First-principles data

Compound; Space group; System; Functional; Remark; Result; experiment
MoIrRu₃Ni₃; No. 115; -; r²SCAN; -; "single-crystal elastic constant C33 440.2 GPa; single-crystal elastic constant C44 154.4 GPa; polycrystalline Poisson's ratio ν (Hill average) 0.306; longitudinal wave velocity of the polycrystalline aggregate 6.096 km/s; polycrystalline shear wave velocity 3.224 km/s; Debye temperature derived from elastic moduli 459.1 K"; -
Ti₂ZnN MAX phase; -; -; r²SCAN; -; "single-crystal elastic constant C33 267.4 GPa; single-crystal elastic constant C44 90.64 GPa; polycrystalline Poisson's ratio ν (Hill average) 0.223; longitudinal wave velocity of the polycrystalline aggregate 7.188 km/s; polycrystalline shear wave velocity 4.294 km/s; Debye temperature derived from elastic moduli 601.6 K"; -
Pb₅Se₄Te; No. 87; -; GGA-PBEsol; -; "single-crystal elastic constant C33 128.4 GPa; single-crystal elastic constant C44 15.85 GPa; polycrystalline Poisson's ratio ν (Hill average) 0.265; longitudinal wave velocity of the polycrystalline aggregate 3.273 km/s; polycrystalline shear wave velocity 1.850 km/s; Debye temperature derived from elastic moduli 198.4 K"; -
CrRu5Si4; P4/mmm; -; GGA-PBEsol; not the ground state; "single-crystal elastic constant C33 439.2 GPa; single-crystal elastic constant C44 107.3 GPa; highest spin magnetic moment among all atomic sites 1.795 μB; polycrystalline Poisson's ratio ν (Hill average) 0.281; longitudinal wave velocity of the polycrystalline aggregate 6.758 km/s; polycrystalline shear wave velocity 3.728 km/s"; -
AuAlGeSe₄; No. 82; -; r²SCAN; -; "single-crystal elastic constant C33 62.29 GPa; single-crystal elastic constant C44 25.98 GPa; polycrystalline Poisson's ratio ν (Hill average) 0.283; longitudinal wave velocity of the polycrystalline aggregate 3.435 km/s; polycrystalline shear wave velocity 1.889 km/s; Debye temperature derived from elastic moduli 214.6 K"; -
Mg3TaAu4; P4/mmm; -; r²SCAN; -; "single-crystal elastic constant C33 136.5 GPa; single-crystal elastic constant C44 74.25 GPa; polycrystalline Poisson's ratio ν (Hill average) 0.320; longitudinal wave velocity of the polycrystalline aggregate 3.749 km/s; polycrystalline shear wave velocity 1.928 km/s; Debye temperature derived from elastic moduli 248.3 K"; -
Cs2AgGeBr5Cl; I4mm; -; r²SCAN; -; "single-crystal elastic constant C33 45.57 GPa; single-crystal elastic constant C44 13.44 GPa; polycrystalline Poisson's ratio ν (Hill average) 0.299; longitudinal wave velocity of the polycrystalline aggregate 3.176 km/s; polycrystalline shear wave velocity 1.702 km/s; Debye temperature derived from elastic moduli 179.0 K"; -
PdAg₄Zn₄; No. 139; -; r²SCAN; -; "single-crystal elastic constant C33 113.5 GPa; single-crystal elastic constant C44 58.24 GPa; polycrystalline Poisson's ratio ν (Hill average) 0.412; longitudinal wave velocity of the polycrystalline aggregate 3.840 km/s; polycrystalline shear wave velocity 1.485 km/s; Debye temperature derived from elastic moduli 201.3 K"; -
carbon diselenide (CSe₂); No. 136; -; rVV10; -; "single-crystal elastic constant C33 10.85 GPa; single-crystal elastic constant C44 3.19 GPa"; -
Nb₅WMo₄; No. 123; -; HSE; -; "single-crystal elastic constant C33 414.4 GPa; single-crystal elastic constant C44 49.77 GPa; polycrystalline Poisson's ratio ν (Hill average) 0.360; longitudinal wave velocity of the polycrystalline aggregate 5.709 km/s; polycrystalline shear wave velocity 2.669 km/s; Debye temperature derived from elastic moduli 351.5 K"; -
CuAl₃P₂Se₂; No. 115; -; vdW-DF-cx; -; "single-crystal elastic constant C33 103.1 GPa; single-crystal elastic constant C44 41.70 GPa; polycrystalline Poisson's ratio ν (Hill average) 0.309; longitudinal wave velocity of the polycrystalline aggregate 5.846 km/s; polycrystalline shear wave velocity 3.075 km/s; Debye temperature derived from elastic moduli 368.0 K"; -
RuGe₄; No. 152; -; r²SCAN; -; "single-crystal elastic constant C33 209.6 GPa; single-crystal elastic constant C44 57.31 GPa; polycrystalline Poisson's ratio ν (Hill average) 0.326; longitudinal wave velocity of the polycrystalline aggregate 4.750 km/s; polycrystalline shear wave velocity 2.415 km/s; Debye temperature derived from elastic moduli 311.0 K"; -
potassium bifluoride (KHF₂); No. 194; on the lattice of TlHF2; GGA-PBEsol; -; "single-crystal elastic constant C33 33.40 GPa; single-crystal elastic constant C44 4.97 GPa; polycrystalline Poisson's ratio ν (Hill average) 0.245; longitudinal wave velocity of the polycrystalline aggregate 3.439 km/s; polycrystalline shear wave velocity 1.997 km/s; Debye temperature derived from elastic moduli 246.3 K"; -
Ba₂IrHgN; No. 123; -; DFT-LDA; -; "single-crystal elastic constant C33 333.1 GPa; single-crystal elastic constant C44 24.69 GPa; polycrystalline Poisson's ratio ν (Hill average) 0.308; longitudinal wave velocity of the polycrystalline aggregate 3.557 km/s; polycrystalline shear wave velocity 1.872 km/s; Debye temperature derived from elastic moduli 215.4 K"; -
carbon dioxide (CO₂); No. 136; -; rVV10; -; "single-crystal elastic constant C33 15.20 GPa; single-crystal elastic constant C44 8.33 GPa; polycrystalline Poisson's ratio ν (Hill average) 0.301"; CO2 (Pa-3): Poisson's ratio = 0.26 (80 K)
B₂Al₂NP₃; No. 156; -; GGA-PBEsol; -; "single-crystal elastic constant C33 344.1 GPa; single-crystal elastic constant C44 52.93 GPa; polycrystalline Poisson's ratio ν (Hill average) 0.259; HV (empirical estimate) 10.70 GPa; longitudinal wave velocity of the polycrystalline aggregate 8.751 km/s; polycrystalline shear wave velocity 4.989 km/s"; -
Nb₃MoN₂; No. 156; -; r²SCAN; -; "single-crystal elastic constant C33 411.1 GPa; single-crystal elastic constant C44 89.15 GPa; polycrystalline Poisson's ratio ν (Hill average) 0.318; longitudinal wave velocity of the polycrystalline aggregate 6.808 km/s; polycrystalline shear wave velocity 3.515 km/s; Debye temperature derived from elastic moduli 494.1 K"; -
PoAsBr; No. 156; -; rev-vdW-DF2; -; "single-crystal elastic constant C33 49.50 GPa; single-crystal elastic constant C44 22.21 GPa; polycrystalline Poisson's ratio ν (Hill average) 0.275"; -
Ba₆Tc₂N₆O; No. 148; -; r²SCAN; -; "single-crystal elastic constant C33 72.05 GPa; single-crystal elastic constant C44 20.39 GPa; polycrystalline Poisson's ratio ν (Hill average) 0.284; longitudinal wave velocity of the polycrystalline aggregate 3.958 km/s; polycrystalline shear wave velocity 2.173 km/s; Debye temperature derived from elastic moduli 257.1 K"; -
Hf₄NiAs; No. 124; -; GGA-PBEsol; -; "single-crystal elastic constant C33 214.7 GPa; single-crystal elastic constant C44 82.96 GPa; polycrystalline Poisson's ratio ν (Hill average) 0.316; longitudinal wave velocity of the polycrystalline aggregate 4.131 km/s; polycrystalline shear wave velocity 2.141 km/s; Debye temperature derived from elastic moduli 271.9 K"; -
LaMo₂SiGeC; No. 99; -; GGA-PBEsol; -; "single-crystal elastic constant C33 282.5 GPa; single-crystal elastic constant C44 92.02 GPa; polycrystalline Poisson's ratio ν (Hill average) 0.247; longitudinal wave velocity of the polycrystalline aggregate 6.467 km/s; polycrystalline shear wave velocity 3.750 km/s; Debye temperature derived from elastic moduli 488.9 K"; -
ScTi2B6; P6/mmm; on the lattice of ScV2B6; r²SCAN; -; "single-crystal elastic constant C33 542.2 GPa; single-crystal elastic constant C44 301.1 GPa; polycrystalline Poisson's ratio ν (Hill average) 0.132; longitudinal wave velocity of the polycrystalline aggregate 12.41 km/s; polycrystalline shear wave velocity 8.082 km/s; Debye temperature derived from elastic moduli 1297 K"; -
Sc3Cu2Li; P4/mmm; on the lattice of Sc3Cu2Zn; GGA-PBEsol; -; "single-crystal elastic constant C33 85.87 GPa; single-crystal elastic constant C44 45.34 GPa; polycrystalline Poisson's ratio ν (Hill average) 0.298; longitudinal wave velocity of the polycrystalline aggregate 5.276 km/s; polycrystalline shear wave velocity 2.832 km/s; Debye temperature derived from elastic moduli 366.0 K"; -
RhCu2Al3; P-3m1; -; r²SCAN; -; "single-crystal elastic constant C33 321.7 GPa; single-crystal elastic constant C44 59.11 GPa; polycrystalline Poisson's ratio ν (Hill average) 0.310; longitudinal wave velocity of the polycrystalline aggregate 6.225 km/s; polycrystalline shear wave velocity 3.269 km/s; Debye temperature derived from elastic moduli 462.5 K"; -